Simulation summary

At the GGA-PBEsol level, a neutral Se vacancy (site 2 of 3) in a sheet of Hf2Pt2S3Se5 (36-atom cell) (remark: doubtful) shows an IP of 5.44 eV.
According to SevenNet-l3i5 (machine-learned potential), orthorhombic Fe3N2 [Pnma] has a lowest zone-centre optic mode frequency (negative when imaginary) of 62.45 cm⁻¹.
According to r²SCAN, Ti at a substitutional site (Ti_Pd) in face-centered cubic Pd (1/27 substitution) has a unit-cell edge length a of 3.904 Å, an average distance from the impurity site to the 12 nearest atoms of 2.724 Å and a per-atom volume change ΔV/V0 of -0.144 %.
At the r²SCAN level, a neutral vacant O site (Va_O) (next to 2 Zr) in trigonal Ba3Zr2TiO9 [P-3m1] (relative to the pure elements, supercell of 30 atoms) shows an E_f of 6.76 eV.
At the SCAN+rVV10 level, a 2D sheet of monoclinic Sb2SSeTe [Cm] (2L) (remark: doubtful) shows an IP of 5.55 eV.
At the PET-OMat-S (machine-learned potential) level, monoclinic In3Ga2AlAs6 [C2] shows a Voigt–Reuss–Hill shear modulus of 29.90 GPa, a Young's modulus E in the Hill approximation of 75.61 GPa, a Poisson's ratio (Hill) of 0.264 and a hardness (Vickers, empirical estimate) of 4.516 GPa.
At the HSE level, tetragonal Ru4PdSi5 [P4/mmm] (remark: doubtful: it includes the strain energy of another functional's geometry) shows a formation energy from the elements of -0.71 eV/atom.
According to r²SCAN, the (110) surface of MgSc3Ni2 [P4/mmm] (6.7 Å film) has a vacuum work function of 3.48 eV.
At the TM level, a (100) slab of tetragonal YInV2O8 [I-4m2] (10.5 Å slab) shows a calculated bandgap of 2.83 eV.
At the r2SCAN+D3(BJ) level, a neutral vacant H site (Va_H) (2-fold site) in monoclinic Sr2H3B5O11 [C2] (42-atom host supercell) shows a calculated energy gap between occupied and unoccupied states of 2.114 eV.
At the GGA-PBEsol level, rhombohedral CsNiF3 [R3m] shows a largest local magnetic moment (spin contribution) of 1.643 Bohr magnetons. Experiment gives CsNiF3 (P63/mmc) an ordered moment of 2.26 μB (for Ni, neutron diffraction).
At the TM level, Ge substituting for As (site 2 of 2) in Nb4AsP3 [Pm] (1 in 4) shows a calculated energy gap between occupied and unoccupied states of 0.000 eV.